Calculated properties

Q: What does MACE-MPA-0 (machine-learned potential) give for rhombohedral GaO3Sc in R-3c, no. 167 (on the lattice of InScO3)?
A: The lowest optical-branch frequency at the BZ center (negative for an imaginary mode) is -25.98 cm^-1.

Task: estimate the revPBE result for rhombohedral BiCs2Pb3 in R-3m, no. 166.
Answer: lowest optical-branch frequency at the BZ center (negative for an imaginary mode) -61.96 cm^-1

Task: estimate the PET-MAD-S 1.6 (machine-learned potential) result for orthorhombic AgCu3Ti4 in Amm2, no. 38.
Answer: lowest optical-branch frequency at the BZ center (negative for an imaginary mode) 89.07 cm^-1

Task: estimate the PET-MAD-S 1.6 (machine-learned potential) result for CaF2-type cobalt disilicide (-2.25% biaxial strain in the (110) plane, other dimensions held).
Answer: lowest optical-branch frequency at the BZ center (negative for an imaginary mode) 330.4 cm^-1

Q: What does rVV10 give for hexagonal GST-147 (+2.4% biaxial strain in the (0001) plane)?
A: The lowest optical-branch frequency at the BZ center (negative for an imaginary mode) is -46.57 cm^-1.

Q: What does LDA give for α-quartz silica?
A: The lowest optical-branch frequency at the BZ center (negative for an imaginary mode) is 128.3 cm^-1, the ε∞ (isotropic average) is 2.530, the zero-frequency electronic refractive index (directional average) is 1.591 and the optical anisotropy Δn (ne − no) is 0.011.
As measured, SiO2 (P3221) has an electronic permittivity of 2.4 (α-quartz), a refractive index of 1.55 (quartz, rounded) and a size of the birefringence of 0.00911 (quartz, single crystal, at 589 nm).

Task: estimate the PET-OMAD-S (machine-learned potential) result for tetragonal Al6BGaP8 in P-42m, no. 111.
Answer: lowest optical-branch frequency at the BZ center (negative for an imaginary mode) 96.53 cm^-1

Task: estimate the SevenNet-l3i5 (machine-learned potential) result for orthorhombic aluminum niobate in Cmmm, no. 65 (+3% uniaxial strain along [001]).
Answer: lowest optical-branch frequency at the BZ center (negative for an imaginary mode) -142.2 cm^-1

Task: estimate the PBEsol result for orthorhombic As4Ga3In in Amm2, no. 38.
Answer: lowest optical-branch frequency at the BZ center (negative for an imaginary mode) 43.05 cm^-1

Q: What does PET-MAD-S 1.6 (machine-learned potential) give for alpha-Ti in P63/mmc (+5.4% shear strain between [0001] and [1-100])?
A: The lowest optical-branch frequency at the BZ center (negative for an imaginary mode) is 113.0 cm^-1.

Task: estimate the PET-MAD-S 1.6 (machine-learned potential) result for orthorhombic Ge7Si in Pmm2, no. 25 (+3% biaxial strain in the (100) plane, other dimensions held).
Answer: lowest optical-branch frequency at the BZ center (negative for an imaginary mode) 75.50 cm^-1

Q: What does MACE-MPA-0 (machine-learned potential) give for tetragonal B5LaP in P4mm, no. 99?
A: The lowest optical-branch frequency at the BZ center (negative for an imaginary mode) is 154.3 cm^-1.

Task: estimate the PET-MAD-S 1.6 (machine-learned potential) result for tetragonal AsGaInP in P-4m2, no. 115 (+1.5% biaxial strain in the (001) plane).
Answer: lowest optical-branch frequency at the BZ center (negative for an imaginary mode) 54.13 cm^-1

Q: What does vdW-DF-cx give for orthorhombic CoNiSn8 in C222, no. 21?
A: The lowest optical-branch frequency at the BZ center (negative for an imaginary mode) is 48.96 cm^-1.

Q: What does r²SCAN give for Pb3SnO in Pm-3m?
A: The lowest optical-branch frequency at the BZ center (negative for an imaginary mode) is -60.62 cm^-1.

Q: What does revPBE+D3(BJ) give for a sheet of AgBiP2Te6?
A: The lowest optical-branch frequency at the BZ center (negative for an imaginary mode) is 24.71 cm^-1.

Q: What does r²SCAN give for orthorhombic SSeZn2 in Pmn21, no. 31?
A: The lowest optical-branch frequency at the BZ center (negative for an imaginary mode) is 58.36 cm^-1, the ε∞ (isotropic average) is 5.849 and the zero-frequency electronic refractive index (directional average) is 2.419.

Task: estimate the PBEsol result for trigonal Li2N2Sn in P-3m1, no. 164 (+1.5% uniaxial strain along [0001], other dimensions held).
Answer: lowest optical-branch frequency at the BZ center (negative for an imaginary mode) 250.3 cm^-1, ε∞ (isotropic average) 6.312, zero-frequency electronic refractive index (directional average) 2.512 and optical anisotropy Δn (ne − no) -0.291

Q: What does PBE give for tetragonal MgO2Zn in P4/nmm, no. 129?
A: The lowest optical-branch frequency at the BZ center (negative for an imaginary mode) is 13.44 cm^-1.

Task: estimate the PBEsol result for Mg4Se3Te in P3m1.
Answer: lowest optical-branch frequency at the BZ center (negative for an imaginary mode) 33.25 cm^-1, ε∞ (isotropic average) 5.014 and zero-frequency electronic refractive index (directional average) 2.239

Q: What does PBE give for tetragonal AlIn2Sb3 in I-4m2, no. 119?
A: The lowest optical-branch frequency at the BZ center (negative for an imaginary mode) is 38.30 cm^-1.

Q: What does PBE+D3(BJ) give for hexagonal GaInSe2 in P63mc, no. 186?
A: The lowest optical-branch frequency at the BZ center (negative for an imaginary mode) is 18.88 cm^-1.

Q: What does r²SCAN give for trigonal cadmium sulfide in P3m1, no. 156?
A: The lowest optical-branch frequency at the BZ center (negative for an imaginary mode) is 20.05 cm^-1, the ε∞ (isotropic average) is 5.481 and the zero-frequency electronic refractive index (directional average) is 2.341.
Measurements on CdS (P63mc) find an electronic permittivity of 5.25 (average over crystal directions). Measurements on CdS (wurtzite, P63mc) find a refractive index of 2.529.

Q: What does MACE-MPA-0 (machine-learned potential) give for marcasite-type ruthenium diarsenide (at 8 GPa)?
A: The lowest optical-branch frequency at the BZ center (negative for an imaginary mode) is 119.1 cm^-1.